How well do first-principles methods describe C8H7Br3N2O3 (P-1)?

Volume: calculated: r2SCAN+rVV10 12.84 Å³/atom | measured: 13.27 Å³/atom (273 K, diffraction)